{"formula": "Ga3AlN3P", "sg": "R3m", "xc": "HSE06 hybrid DFT", "theoretical largest energy gap near the Fermi level [eV]": 0.928, "theoretical energy separation between the highest filled and lowest empty states [eV]": 0.928}
{"formula": "orthorhombic VW3N4(100) surface", "sg": "Imm2, no. 44", "case": "7.1 Å film", "xc": "r2SCAN meta-GGA", "N(E) within ~0.2 eV of EF [states/eV per atom]": 0.439}
{"formula": "Cu2ZnGeTe4", "sg": "I-4", "xc": "HISS", "theoretical energy separation between the highest filled and lowest empty states [eV]": 0.778}
{"formula": "cubic NbVF6", "sg": "Fm-3m, no. 225", "case": "Hf_Nb center, 1 in 4", "xc": "rMGGAC", "remark": "not the ground state", "N(E) within ~0.4 eV of EF [states/eV per atom]": 0.236, "spin polarization P close to the Fermi level [%]": 8.73, "total spin moment per cell [μB]": 9, "largest local magnetic moment (spin contribution) [μB]": 2.668}
{"formula": "monoclinic Sc6GeSe2S3", "sg": "C2/m, no. 12", "case": "Hf_Sc center (site 2 of 2), 1 in 18", "xc": "r2SCAN+rVV10", "N(E) within ~0.4 eV of EF [states/eV per atom]": 0.436}
{"formula": "Cs2LiIrBr6", "sg": "P-3m1", "xc": "rSCAN", "remark": "doubtful", "directionally averaged hole effective mass (harmonic mean) [m₀]": 2.498}
{"formula": "orthorhombic La3Ru", "sg": "Pnma, no. 62", "case": "Cu_Ru center, 1 in 8", "xc": "HSE06 hybrid DFT", "N(E) within ~0.4 eV of EF [states/eV per atom]": 0.912}
{"formula": "Hf3CrAl2C2", "sg": "P3m1", "case": "neutral Al vacancy (12-fold site), 32-atom cell, from the pure elements", "xc": "mBEEF", "remark": "doubtful: it includes the strain energy of another functional's geometry", "defect formation energy [eV]": 3.02}
{"formula": "tetragonal Mg2SSe(110) surface", "sg": "I-42d, no. 122", "case": "10.2 Å film", "xc": "HSE06 hybrid DFT", "ionization potential [eV]": 6.79}
{"formula": "CaNi2SiAs", "sg": "I4mm", "case": "neutral As-on-Ni antisite, 25-atom cell, from the pure elements", "xc": "r2SCAN meta-GGA", "defect formation energy [eV]": 2.07}
{"formula": "InGeTe3", "sg": "P-31m", "case": "sheet, 1 layer", "xc": "PBEsol+D3(BJ)", "remark": "doubtful: it includes the strain energy of another functional's geometry", "formation energy per atom [eV per atom]": 0.04}
{"formula": "trigonal Na3CrCl6", "sg": "P-31c, no. 163", "xc": "DFT (PBEsol)", "largest local magnetic moment (spin contribution) [μB]": 2.746}
{"formula": "monoclinic Sr2PdIn2(001) surface", "sg": "C2/m, no. 12", "case": "11.0 Å film", "xc": "DFT-LDA", "remark": "doubtful", "N(E) within ~0.2 eV of EF [states/eV per atom]": 0.716}
{"formula": "orthorhombic CuInHfO4", "sg": "Pmc2_1, no. 26", "case": "La_Hf center, 1 in 4", "xc": "DFT (PBEsol)", "N(E) within ~0.4 eV of EF [states/eV per atom]": 0.185}
{"formula": "hexagonal LaNi3Cu2", "sg": "P6/mmm, no. 191", "case": "Co_Cu center, 1 in 12", "xc": "DFT (PBEsol)", "N(E) within ~0.4 eV of EF [states/eV per atom]": 0.779, "spin polarization P close to the Fermi level [%]": -9.41, "total spin moment per cell [μB]": 1.312, "largest local magnetic moment (spin contribution) [μB]": 0.772}
{"formula": "monoclinic RbLi2AcBi2", "sg": "C2/m, no. 12", "xc": "r2SCAN meta-GGA", "Hill-averaged shear modulus GH [GPa]": 18.62, "Young's modulus (Voigt–Reuss–Hill average) [GPa]": 43.99, "polycrystalline Poisson's ratio ν (Hill average)": 0.181, "polycrystalline P-wave velocity [km s⁻¹]": 2.803, "polycrystalline shear wave velocity [km s⁻¹]": 1.748, "θD^el [K]": 177.3}
{"formula": "rhombohedral Zr3NO(0001) surface", "sg": "R-3, no. 148", "case": "20.8 Å film", "xc": "r2SCAN meta-GGA", "mean NN distance [angstrom]": 2.213, "film thickness t from the outermost nuclear positions [angstrom]": 20.13, "minimum distance between any two atoms [angstrom]": 2.079}
{"formula": "orthorhombic Y5Ge6", "sg": "Cmmm, no. 65", "xc": "r2SCAN meta-GGA", "N(E) within ~0.4 eV of EF [states/eV per atom]": 0.414}
{"formula": "tetragonal CaIn6Ga", "sg": "P4/mmm, no. 123", "case": "V_In[0] center (site 1 of 2), 32-atom cell", "xc": "r2SCAN meta-GGA", "average outward movement of the atoms coordinating the defect site [angstrom]": -0.070, "largest displacement of a host atom [angstrom]": 0.381}
{"formula": "trigonal Ti4Nb3Pt2", "sg": "P-3m1, no. 164", "case": "V_Ti[0] center (next to 4 Nb, 4 Pt and 6 Ti), 36-atom cell", "xc": "r2SCAN meta-GGA", "N(E) within ~0.4 eV of EF [states/eV per atom]": 0.814}
{"formula": "monoclinic Ca2Ir2InSn3", "sg": "Cm, no. 8", "case": "V_Ca[0] center (next to 3 In, 3 Ir and 7 Sn), 32-atom cell", "xc": "DFT (PBEsol)", "N(E) within ~0.4 eV of EF [states/eV per atom]": 0.443}
{"formula": "tetragonal Y3Sc4InN8", "sg": "P-4m2, no. 115", "case": "O_N center (site 2 of 4), 1 in 16", "xc": "r2SCAN meta-GGA", "a-axis lattice constant [angstrom]": 4.689, "cell parameter along the c axis [angstrom]": 9.298, "mean distance between the dopant and its 6 nearest neighbours [angstrom]": 2.376, "ΔV/V (per-atom volumes) [%]": -0.351}
{"formula": "L12 Fe3Ga", "sg": "Pm-3m", "case": "Pb substituting for Ga, 1 in 8", "xc": "MACE-MPA-0 (machine-learned potential)", "substitutional energy [eV]": 2.45}
{"formula": "monoclinic CsAsH(010) surface", "sg": "C2/m, no. 12", "case": "11.3 Å film", "xc": "r2SCAN meta-GGA", "E_surf [J/m2]": 0.37}
{"formula": "cubic CuInGa4O8", "sg": "F-43m, no. 216", "case": "V_O[0] center (next to 1 Cu and 3 Ga), 28-atom cell", "xc": "DFT (PBEsol)", "N(E) within ~0.4 eV of EF [states/eV per atom]": 0.191, "total spin moment per cell [μB]": 0.000, "largest local magnetic moment (spin contribution) [μB]": 0.000}
{"formula": "Ta13Cr3", "sg": "Amm2", "xc": "r2SCAN meta-GGA", "N(E) within ~0.4 eV of EF [states/eV per atom]": 1.148}
{"formula": "NbMnFeAl", "sg": "F-43m", "case": "(110) surface, 6.2 Å film", "xc": "DFT (PBEsol)", "N(E) within ~0.2 eV of EF [states/eV per atom]": 0.913, "spin polarization P close to the Fermi level [%]": -32.77, "largest local magnetic moment (spin contribution) [μB]": 2.680}
{"formula": "hexagonal hafnium diboride", "case": "Zr_Hf center, 1 in 8", "xc": "HISS", "N(E) within ~0.4 eV of EF [states/eV per atom]": 0.084}
{"formula": "Zr5TiZn4", "sg": "P4/mmm", "case": "(110) surface, 4.6 Å film", "xc": "r2SCAN meta-GGA", "WF [eV]": 3.94}
{"formula": "WIr", "case": "(110) film, about 8 Å thick", "xc": "DFT (PBEsol)", "a-axis lattice constant [angstrom]": 4.807, "b lattice parameter [angstrom]": 5.227, "mean NN distance [angstrom]": 2.590, "thickness between the outermost atoms [angstrom]": 6.757}
{"formula": "orthorhombic CsBeF3", "sg": "P2_12_12_1, no. 19", "xc": "PET-MAD-S 1.6 (machine-learned potential)", "remark": "doubtful", "average volume per atom [Å^3/atom]": 18.1, "lab value": "CsBeF3 (Pnma): volume 18.54 Å³/atom (diffraction)"}
{"formula": "CaMn2Bi2", "sg": "P-3m1", "case": "neutral Bi vacancy, 30-atom cell", "xc": "r2SCANh", "total spin moment per cell [μB]": 1, "largest local magnetic moment (spin contribution) [μB]": 4.495}